| compound | symmetry | case | method | remark | result | measured |
|---|---|---|---|---|---|---|
| AlCo | Pm-3m | on the lattice of IrAl | r²SCAN | - | magnetic moment 0.2 Bohr magnetons per atom | - |
| wurtzite ZnTe | P63mc | -1.5% biaxial strain in the (0001) plane | PBE+D3(BJ) | - | theoretical minimum direct band gap 1.338 eV | ZnTe (P63mc): band gap 2.3 eV (nanostructure, micro-photoluminescence of single nanowires at room temperature) |
| AuNi | R-3m | -2% biaxial strain in the (0001) plane | PBE | - | lattice strain Δd/d0 of the (0001) planes 1.868 % | - |
| In2SiGeO7 | Cm | - | PBEsol | - | shortest bond length from O to its first coordination sphere 1.613 Å; distance from oxygen to the furthest atom in its first coordination sphere 1.761 Å | - |
| Al2YScO6 | P-3m1 | - | PBE | - | directionally averaged hole effective mass (harmonic mean) 1.200 m₀ | - |
| In2PAs | F-43m | -1.6% biaxial strain in the (001) plane | PBEsol | - | volumetric mass density 5.309 g/cc; ⟨dNN⟩ 2.558 Å; shortest bond length from As to its first coordination sphere 2.585 Å; distance from arsenic to the furthest atom in its first coordination sphere 2.605 Å; lattice strain Δd/d0 of the (001) planes 1.767 % | - |
| TiMo2PtTe8 | Pmm2 | - | rev-vdW-DF2 | - | mean atomic volume 26 Å^3/atom | - |
| Sn2CoNa2O6 | Fdd2 | - | PBE+U | - | max. atomic spin moment ms 2.670 μB | - |
| B2PN | P-4m2 | - | PET-OMAD-S (machine-learned potential) | - | G_VRH 188.5 GPa; Hill-averaged Young's modulus 440.9 GPa; C11 436.4 GPa; C12 58.93 GPa; C13 134.3 GPa; C33 491.4 GPa | - |
| Hf4Zr2CN5 | Cm | - | PBE | - | theoretical VBM–CBM gap 0.0 eV | - |
| NiSnO3 | R3c | - | revPBE | - | max. atomic spin moment ms 1.494 μB | - |
| tetragonal TiBaO3 | - | -0.5% uniaxial strain along [001] | GW (G0W0 from LDA) | - | theoretical VBM–CBM gap 3.4 eV | unstrained TiBaO3 (P4mm): band gap 3.1 eV (single crystal) |
| HfNbNO3 | P21 | - | MACE-MPA-0 (machine-learned potential) | - | min. optical phonon freq. at Γ (imag. as negative) 94.50 cm-1 | - |
| Sn8Cu5Au3 | Pm | - | LDA+SOC | doubtful: it includes the strain energy of another functional's geometry | formation enthalpy -0.1 eV atom⁻¹ | - |
| YZn3C2 | P6/mmm | - | r2SCAN+rVV10 | - | mean atomic volume 13 Å^3/atom | - |
| Al4GaScN6 | Cm | - | PBE | - | mean atomic volume 11 Å^3/atom | - |